We ran EAM (force field) on Co2PdPtNi5 in P-1, #2 (P-1 order with 0% unlike pairs) and found that its cell volume per atom is 11.7 Å³/atom.

We ran MACE-MPA-0 (machine-learned potential) on TiNb5NiPt in Pmm2, #25 (+1.5% biaxial strain in the (100) plane) and found that its cell volume per atom is 17.1 Å³/atom.

When NpAlGa in P6/mmm (P6/mmm order with 20% unlike pairs) is calculated with DFT-LDA (remark: doubtful), the cell volume per atom is 17.2 Å³/atom.

When Ga3B3As4Bi2 in P3m1, #156 is calculated with GGA-PBEsol, the cell volume per atom is 20.5 Å³/atom.

We ran rVV10 on C6H10INO2 in P-1, #2 (at 2 GPa) and found that its cell volume per atom is 8.9 Å³/atom. When C6H10INO2 (P-1) at ambient pressure is measured, the volume is 10.57 Å³/atom (293 K, diffraction).

When silicon carbide in P3m1, #156 (-2% uniaxial strain along [1-100]) is calculated with HSE06 hybrid DFT, the cell volume per atom is 10.1 Å³/atom. Experimentally, unstrained SiC (27-layer polytype, R3m) has a volume of 10.34 Å³/atom (diffraction).

When Mg2Y3Tl in P-3m1, #164 is calculated with HSE06 hybrid DFT, the cell volume per atom is 27.1 Å³/atom.

When Co3Zn2B2 in Cmmm, #65 is calculated with GGA-PBEsol, the cell volume per atom is 9.6 Å³/atom.

We ran DFT-LDA on H5NCl2 in Imm2 and found that its cell volume per atom is 12.1 Å³/atom.

We ran PET-MAD-S 1.6 (machine-learned potential) on BeCd5Te6 in P3m1, #156 and found that its cell volume per atom is 33.1 Å³/atom.

We ran MS-PBEl on V3Cr3Sb2 in R32, #155 (at 20 GPa) and found that its cell volume per atom is 12.9 Å³/atom.

We ran GGA-PBEsol on Zr4V4SiGe3 in Pm and found that its cell volume per atom is 16.3 Å³/atom.

When MgLuPd4In2 in R-3m, #166 (+0.75% uniaxial strain along [0001]) is calculated with r2SCAN meta-GGA, the cell volume per atom is 17.7 Å³/atom.

We ran DFT-LDA on SiSSe in P21/c, #14 (-1% uniaxial strain along [001]) and found that its cell volume per atom is 23.1 Å³/atom.

We ran DFT-LDA on C6H4ClNO2 in P1, #1 (at 6 GPa) and found that its cell volume per atom is 8.3 Å³/atom. In experiments on C6H4ClNO2 (P1) at ambient pressure, the volume is 11.08 Å³/atom (90 K, diffraction).

When Sc3CuAu in P2/m, #10 is calculated with vdW-DF3-opt2, the cell volume per atom is 20.5 Å³/atom.